Simulation summary

Experimentally, Se4TiZr (P2/m) has a volume of 23.13 Å³/atom (diffraction). We ran WC on Se4TiZr (P-4m2) and found that its atomic volume is 22.0 Å3/atom.

When Ba2Hf2O5S (Pmmm) (under 12 GPa pressure) is calculated with PET-OMat-S (machine-learned potential), the atomic volume is 15.4 Å3/atom.

We ran PET-MAD-S 1.6+D3(BJ) (machine-learned potential) on HfI8Zr (P2) and found that its atomic volume is 40.1 Å3/atom.

When W3MoC4 (Amm2) (+2.25% uniaxial strain along [100]) is calculated with MACE-MPA-0 (machine-learned potential), the atomic volume is 10.4 Å3/atom.

We ran PBEsol on AgLi3 (Fm-3m) (+0.8% biaxial strain parallel to (001)) and found that its atomic volume is 16.2 Å3/atom.

We ran SevenNet-l3i5 (machine-learned potential) on In2N7Sc5 (C2/m) and found that its atomic volume is 12.0 Å3/atom.

When Ba2TaSnO6 (P4/mmm) is calculated with LDA, the atomic volume is 14.5 Å3/atom.

We ran MACE-MPA-0 (machine-learned potential) on AlIn5P6 (Cm) (under uniaxial strain of -3% in the [001] direction) and found that its atomic volume is 25.3 Å3/atom.

We ran rVV10 on O2SnSr (Cmc2_1) and found that its atomic volume is 17.5 Å3/atom.

When AlAs2In4P3 (R3m) is calculated with PBE, the atomic volume is 26.4 Å3/atom.

When GaAl3As4 (Amm2) (-2.4% biaxial strain in the (100) plane) is calculated with PET-MAD-S 1.6 (machine-learned potential), the atomic volume is 22.1 Å3/atom.

When NiPtSi2 (Pmc2_1) (under uniaxial strain of -1.5% in the [001] direction) is calculated with PBE, the atomic volume is 13.7 Å3/atom.

As measured, unstrained BaO3Ti (Pm-3m) has a volume of 13.14 Å³/atom (298 K, diffraction). When cubic perovskite BaO3Ti (under uniaxial strain of +2% in the [001] direction) is calculated with PBEsol, the atomic volume is 12.8 Å3/atom.

We ran LDA on Ge2NiPt7Si6 (Pm) and found that its atomic volume is 14.7 Å3/atom.

We ran PBE on CsCl-type AlRh and found that its atomic volume is 13.5 Å3/atom.

We ran PET-MAD-S 1.6 (machine-learned potential) on HfO4Zr (I-4m2) (+3% biaxial strain parallel to (001)) and found that its atomic volume is 14.5 Å3/atom.

Measurements on unstrained SZn (P63mc) find a volume of 19.81 Å³/atom (diffraction). We ran SevenNet-0+D3(BJ) (machine-learned potential) on wurtzite SZn (P6_3mc) (under uniaxial strain of -2% in the [11-20] direction) and found that its atomic volume is 19.4 Å3/atom.

We ran PBE on O6RuSr2Zr (C2/m) and found that its atomic volume is 13.3 Å3/atom.

When CoPt3Si4 (Pm) (+1% biaxial strain parallel to (001)) is calculated with PBEsol, the atomic volume is 14.1 Å3/atom.

Measurements on PtSn (P63/mmc) find a volume of 19.81 Å³/atom (diffraction). We ran revPBE on niggliite (PtSn) and found that its atomic volume is 21.1 Å3/atom.

When Ca2Hg3Si (R-3m) is calculated with PBE, the atomic volume is 24.4 Å3/atom.

In experiments on MoMnO4 (C2/m), the volume is 14.23 Å³/atom (diffraction). When MoMnO4 (Cmmm) is calculated with PBE, the atomic volume is 10.7 Å3/atom.

When Ba2O9SrTi3 (Amm2) (-2.4% biaxial strain parallel to (001)) is calculated with PBEsol, the atomic volume is 12.0 Å3/atom.

When C7NbSi6 (R3m) is calculated with PBEsol, the atomic volume is 10.8 Å3/atom.